GaSF (space group P3m1, #156), at 0.5 GPa by GW (G₀W₀@r²SCAN) => calculated band-gap energy 5.45 eV
Ge₃Se₄ (space group Pbam, #55) by DFT-PBEsol => calculated band-gap energy 0.00 eV
MnFe₆ (space group C2/m, #12), under uniaxial strain of +2% in the [010] direction by DFT-PBEsol (remark: not the ground state; doubtful) => calculated band-gap energy 0.00 eV
ordered Mg₀.₂Hg₀.₈S₀.₆Se₀.₄ (space group R3m, #160) by DFT-HSE06 => calculated band-gap energy 0.27 eV
TiNb₂TaC₄ (space group P2/m, #10) by DFT-HSE06 => calculated band-gap energy 0.00 eV
YbMn₂Ge₂ (space group I4/mmm, #139) by MS-B86bl (remark: not the ground state; 4f levels left out) => calculated band-gap energy 0.00 eV
C₆H₁₂N₂PdS₄ (space group P1̄, #2), at 4.5 GPa by DD-r²SCANH => calculated band-gap energy 3.90 eV
Pd5In2 (space group Cccm) by DFT-PBEsol => calculated band-gap energy 0.00 eV
YAgTe₂ (space group C2/m, #12) by DFT-r2SCAN => calculated band-gap energy 1.27 eV
LiBrF6 (space group R-3m) by DFT-HSE06 => calculated band-gap energy 4.90 eV
Li₂CoCrO₄ (space group C2/m, #12), under uniaxial strain of +1.5% in the [001] direction by DFT-HSE06 => calculated band-gap energy 3.74 eV
LaYScAlO6 (space group R3), -1.5% uniaxial strain along [11-20] by DFT-HSE06 => calculated band-gap energy 6.01 eV
GeClBr (space group C2/m, #12), at 6 GPa by DFT-HSE06 => calculated band-gap energy 2.79 eV
MgSnN₂ (magnesium tin nitride) (space group Cm, #8) by evGW0@r²SCAN => calculated band-gap energy 1.84 eV; vs experiment: MgSnN2 (alloy, Fm-3m): band gap 2.3 eV
ErRu₂GaC (space group Cmcm, #63) by HSE12s => calculated band-gap energy 0.00 eV
CaNi₃SiGe₃O₁₂ (space group R3̄, #148) by DFT-HSE06 => calculated band-gap energy 4.08 eV